PbSi3C2Ge2 (Cmm2), -3% uniaxial strain along [001] by SevenNet-l3i5 (machine-learned potential) (remark: doubtful: it relaxed to a cell whose proportions differ from the given one's by over 8%) → cell volume per atom 17.6 Å³/atom
dhcp Co by MACE-MPA-0 (machine-learned potential) → cell volume per atom 10.9 Å³/atom [expt.: Co (Fm-3m): volume = 11.17 Å³/atom (diffraction)]
rutile (TiO2), -0.5% biaxial strain in the (001) plane by AM05 → cell volume per atom 10.3 Å³/atom [expt.: unstrained TiO2 (P42/mnm): volume = 10.38 Å³/atom (diffraction)]
GaAlNP (P3m1, trigonal), -2% biaxial strain in the (0001) plane by DFT-PBE → cell volume per atom 15.3 Å³/atom
LaZn3C2 (P6/mmm, hexagonal) by r²SCAN+rVV10 → cell volume per atom 13.6 Å³/atom
WN (P63mc) by DFT-r2SCAN → cell volume per atom 11.7 Å³/atom [expt.: WN (P-6m2): volume = 10.23 Å³/atom (diffraction)]
Ru3Rh (Pm-3m, cubic), +1% biaxial strain in the (110) plane by DFT-PBE → cell volume per atom 14.1 Å³/atom
FePtPdNi (Pmmm), -3.6% biaxial strain in the (001) plane by DFT-PBE → cell volume per atom 13.2 Å³/atom
LaIr3 (R-3m, rhombohedral), at 8 GPa by DFT-PBEsol → cell volume per atom 17.5 Å³/atom
SiC (P-6m2, hexagonal) by rev-vdW-DF2 → cell volume per atom 9.1 Å³/atom [expt.: SiC (R3m): volume = 10.35 Å³/atom (diffraction)]
BAl5N5P (P3m1, trigonal), +2.4% uniaxial strain along [0001] by DFT (LDA) → cell volume per atom 10.7 Å³/atom
Hg2Zn2SeSTe2 (P3m1, trigonal) by CHGNet 0.3.0 (machine-learned potential) → cell volume per atom 29.2 Å³/atom
ScNbGe2 (Pmn2_1, orthorhombic) by DFT-PBE → cell volume per atom 17.8 Å³/atom
CsKNb2O6 (P4/mmm, tetragonal) by MACE-MPA-0 (machine-learned potential) → cell volume per atom 14.0 Å³/atom
InGa2N2Sb (Imm2, orthorhombic) by MACE-MPA-0 (machine-learned potential) → cell volume per atom 17.4 Å³/atom
RhCoAl2 (P4/mmm, tetragonal), -0.75% uniaxial strain along [100] by DFT-PBE → cell volume per atom 12.6 Å³/atom